Simulation summary

Formula; Symmetry; Case; lab value; Method; Remark; Result
ScAg₅; P4/mmm; Zn(Ag) center (next to 9 Ag and 1 Sc), 1 in 20; -; HSE12s; -; mean density of states in a window of roughly ±0.4 eV centred on EF 0.347 states/eV per atom
Nb₄MoCN₄; P3m1; -; -; HSE06; -; mean density of states in a window of roughly ±0.4 eV centred on EF 0.110 states/eV per atom
Mn₃ZnC; Pm3̄m; -; ordered moment = 1.3 μB (powder, for Mn, 295 K, neutron diffraction); HSE12s; -; "mean density of states in a window of roughly ±0.4 eV centred on EF 0.301 states/eV per atom; spin polarization near EF -44.06 %; max. atomic spin moment ms 3.970 μB"
Ta₂MoVS₈; Pmm2; Hᵢ⁰ center, 24-atom cell; -; rVV10; -; "mean density of states in a window of roughly ±0.4 eV centred on EF 0.489 states/eV per atom; spin polarization near EF -0.74 %; total magnetic moment per cell 0.394 μB; max. atomic spin moment ms 0.148 μB"
Hf₃NbC₄; Cmmm; V(Hf)⁰ center (site 1 of 2), 32-atom cell; -; r²SCAN+SOC; doubtful: the cell's symmetry or starting geometry may have kept it from a lower structure; mean density of states in a window of roughly ±0.4 eV centred on EF 0.207 states/eV per atom
Ta₇NbN₄; P3m1; C(N) center (site 4 of 4), 1 in 16; -; r2SCAN; -; mean density of states in a window of roughly ±0.4 eV centred on EF 0.413 states/eV per atom
NbMoN₂; Pmma; Nᵢ⁰ center, 32-atom cell; -; PBEsol; -; mean density of states in a window of roughly ±0.4 eV centred on EF 0.395 states/eV per atom
BaLaPd2Sb2; P-3m1; neutral Pd vacancy, 24-atom cell; -; r2SCAN; doubtful; mean density of states in a window of roughly ±0.4 eV centred on EF 0.386 states/eV per atom
V₃Mo₅N₈; P6̄m2; Ti(V) center (site 1 of 2), 11.1% Ti; -; r2SCAN; -; mean density of states in a window of roughly ±0.4 eV centred on EF 0.452 states/eV per atom
SrMg₂ScAu₄; R3̄m; Mg(Sc)⁰ center, 32-atom cell; -; r2SCAN; -; mean density of states in a window of roughly ±0.4 eV centred on EF 0.478 states/eV per atom
Y₂Sc₃SiTe₅; C2/m; -; -; r2SCAN; -; "mean density of states in a window of roughly ±0.4 eV centred on EF 0.296 states/eV per atom; E_mix (ref. Sc₅SiTe₅ and Y₅SiTe₅, both C2/m) 20.37 meV atom⁻¹"
TiRu₅Al₄; P4/mmm; V(Ru)⁰ center (site 1 of 3), 40-atom cell; -; HSE06; doubtful; mean density of states in a window of roughly ±0.4 eV centred on EF 0.456 states/eV per atom
TiTaAl4; I-4m2; neutral N interstitial, 24-atom cell; -; HISS; -; mean density of states in a window of roughly ±0.4 eV centred on EF 0.366 states/eV per atom
Pt2Sn3; P63/mmc; -; -; optB88-vdW; -; mean density of states in a window of roughly ±0.4 eV centred on EF 0.345 states/eV per atom
RuAgO4; C2/c; -; -; TM; -; mean density of states in a window of roughly ±0.4 eV centred on EF 0.499 states/eV per atom
Rh₃Sn₇; Im3̄m; V(Sn)⁰ center (7-fold site), 40-atom cell; -; HSE06; -; mean density of states in a window of roughly ±0.4 eV centred on EF 0.302 states/eV per atom
YNiZn₄; P6̄m2; Ga(Zn) center (8-fold site), 12.5% Ga; -; HSE06; -; mean density of states in a window of roughly ±0.4 eV centred on EF 0.376 states/eV per atom
Sr₂Ag₄Zn₃In; P4̄m2; Zn(Ag)⁰ center (site 2 of 3), 30-atom cell; -; HSE06; -; mean density of states in a window of roughly ±0.4 eV centred on EF 0.410 states/eV per atom
Sr₂Fe₂OSe₂F₂; I4/mmm; -; -; r2SCAN; doubtful: the run may have ended in a false, metastable or unconverged electronic or spin state; "mean density of states in a window of roughly ±0.4 eV centred on EF 0.222 states/eV per atom; spin polarization near EF -92.80 %"
ZrAg₅; C2/m; Li(Ag) center (next to 12 Ag), 1 in 30; -; HSE06; -; mean density of states in a window of roughly ±0.4 eV centred on EF 0.383 states/eV per atom
α-TiAu; -; Pd(Au) center, 1 in 16; -; MS0; -; mean density of states in a window of roughly ±0.4 eV centred on EF 0.560 states/eV per atom
YAg₇Al₅; C2; Ag(Al)⁰ center (site 1 of 3), 26-atom cell; -; HSE06; -; mean density of states in a window of roughly ±0.4 eV centred on EF 0.271 states/eV per atom
MnPt₄Ni₅; P4/m; V(Pt)⁰ center, 30-atom cell; -; optPBE-vdW; -; "mean density of states in a window of roughly ±0.4 eV centred on EF 1.392 states/eV per atom; spin polarization near EF -15.14 %; total magnetic moment per cell 21.28 μB; max. atomic spin moment ms 3.370 μB"
MgSc₂Si₂; P4/mbm; Mn(Sc) center, 1 in 12; -; PBEsol; -; "mean density of states in a window of roughly ±0.4 eV centred on EF 0.454 states/eV per atom; spin polarization near EF 4.07 %; total magnetic moment per cell 2.954 μB; max. atomic spin moment ms 3.216 μB"
Ba2Ga3Al4Ge; P-4m2; Bi substituting for Ge, 1 in 4; -; HSE06; -; mean density of states in a window of roughly ±0.4 eV centred on EF 0.215 states/eV per atom
Ca5Ag2Al; Fmmm; -; -; AM05; -; mean density of states in a window of roughly ±0.4 eV centred on EF 0.699 states/eV per atom
Pt₂Al₃; P3̄m1; Zr(Pt) center, 1 in 18; -; AM05; -; mean density of states in a window of roughly ±0.4 eV centred on EF 0.266 states/eV per atom
YFe₆Si₆; P6/mmm; Ga(Si) center (site 2 of 3), 1 in 18; -; r2SCAN; -; "mean density of states in a window of roughly ±0.4 eV centred on EF 0.459 states/eV per atom; spin polarization near EF -12.75 %; total magnetic moment per cell 36.47 μB; max. atomic spin moment ms 2.266 μB"
Cu3Au-type PtCu₃; -; Fe(Pt) center, 25% Fe; -; HISS; doubtful: the run may have ended in a false, metastable or unconverged electronic or spin state; "mean density of states in a window of roughly ±0.4 eV centred on EF 0.210 states/eV per atom; spin polarization near EF -18.59 %; total magnetic moment per cell 3.446 μB; max. atomic spin moment ms 3.124 μB"
Mg₃Al₁₃; Amm2; -; -; LDA; -; mean density of states in a window of roughly ±0.4 eV centred on EF 0.360 states/eV per atom
CaRh3O4; Pm-3n; -; -; r2SCAN; -; mean density of states in a window of roughly ±0.4 eV centred on EF 0.819 states/eV per atom
WSi₅C₅N; P1; close pair; -; r2SCAN; -; mean density of states in a window of roughly ±0.4 eV centred on EF 0.403 states/eV per atom